ordered Sn0.2Ge0.8Te (C2/m) | SevenNet-l3i5 (machine-learned potential) (remark: without LO-TO splitting) | highest zone-center phonon frequency 140 cm-1
Ta2B (I4/mcm), +4.5% biaxial strain in the (001) plane | LDA | volume 14.0 Å³/atom; vs measured: unstrained Ta2B (I4/mcm): volume 13.56 Å³/atom (diffraction)